Calculated properties

SevenNet-l3i5 (machine-learned potential) predicts that ZrHf4Co (P4/mmm) has a volume of 20.1 Å³ per atom.
DFT-LDA predicts that C8H6Br4 (P-1) (external pressure of 2 GPa) has a volume of 12.0 Å³ per atom. Experiment gives C8H6Br4 (P-1) at ambient pressure a volume of 14.70 Å³/atom (100 K, diffraction).
r²SCAN+D3(BJ) predicts that Ta2Se8ICl (P1) has a volume of 25.7 Å³ per atom.
rev-vdW-DF2 predicts that Hf2ZrNbS8 (P3m1) (external pressure of 4 GPa) has a volume of 19.6 Å³ per atom.
HSEsol gives NiAg5In4 (C2/m) a volume of 19.9 Å³ per atom.
r2SCAN meta-GGA gives TiRhCu2 (I4/mmm) (ε_[100] = +1.5%, uniaxial) a volume of 13.1 Å³ per atom.
WC gives Nb2MoO8 (Cmm2) (+3% (001) biaxial strain) a volume of 14.6 Å³ per atom.
PET-OMAD-S (machine-learned potential) predicts that RhPdAs (P-62m) (ε_[0001] = -1%, uniaxial) has a volume of 14.6 Å³ per atom.
optB88-vdW gives Ti2CoCu (P4/mmm) a volume of 13.7 Å³ per atom.
PET-OMAD-S (machine-learned potential) predicts that Nb3Au2 (I4/mmm) (ε_[001] = -1.5%, uniaxial) has a volume of 17.2 Å³ per atom. As measured, unstrained Nb3Au2 (I4/mmm) has a volume of 17.34 Å³/atom (diffraction).
HSE06 hybrid DFT gives KLiTeBr4Cl2 (C2) a volume of 33.3 Å³ per atom.
GGA-PBEsol gives Zr5SnN8 (F-43m) a volume of 13.4 Å³ per atom.